B1 YBi: calculated and measured properties

Melting point
- calculated, DFT (PBEsol): 1937 K
- expt.: 2293 K

Resistivity at 300 K
- calculated, PBEsol + SOC: 24 μΩ cm
- calculated, the Boltzmann equation for a metal (on r2SCAN's electron-phonon coupling, with PBEsol's spin-orbit correction): 32.9 μΩ cm
- calculated, DFT (PBEsol): 20.35 μΩ cm
- calculated, r2SCAN meta-GGA: 26.63 μΩ cm
- expt.: 20 μΩ cm (single crystal, 300 K, four-probe)

Band gap
- calculated, DFT (PBE): 0.00 eV
- calculated, DFT (PBEsol): 0.00 eV
- calculated, PBEsol+SOC: 0.00 eV
- calculated, r2SCAN+D4: 0.00 eV
- calculated, r2SCAN+SOC: 0.00 eV
- calculated, HSE06 hybrid DFT: 0.00 eV
- calculated, r2SCAN+rVV10: 0.00 eV
- calculated, r2SCAN meta-GGA: 0.00 eV
- calculated, revPBE: 0.00 eV
- calculated, DFT-LDA: 0.00 eV
- calculated, WC: 0.00 eV
- calculated, LDA (VWN): 0.00 eV
- calculated, LAK: 0.00 eV
- calculated, TPSS: 0.00 eV
- expt.: 0 eV (metallic, no gap)

Formation energy
- calculated, PET-OMat-S (machine-learned potential): -0.882 eV/atom
- calculated, r2SCAN meta-GGA: -1.132 eV/atom
- calculated, the RPA on formation and cohesion (on r2SCAN's orbitals): -1.1 eV/atom
- calculated, DFT (PBEsol): -0.965 eV/atom
- calculated, MACE-MPA-0 (machine-learned potential): -0.911 eV/atom
- calculated, vdW-DF-cx: -1 eV/atom
- calculated, DFT (PBE): -0.923 eV/atom
- calculated, r2SCAN+rVV10: -1.141 eV/atom
- calculated, the RPA on formation and cohesion (on PBEsol's orbitals): -1.08 eV/atom
- calculated, AM05: -0.948 eV/atom
- calculated, r2SCAN+D4: -1.133 eV/atom
- expt.: -44 kcal/mol, or -0.954 eV/atom (formation enthalpy, NaCl type)

Lattice constant a
- calculated, DFT (PBE): 6.331 Å
- calculated, r2SCAN meta-GGA: 6.322 Å
- calculated, DFT (PBEsol): 6.237 Å
- expt.: 6.256 Å (NaCl type)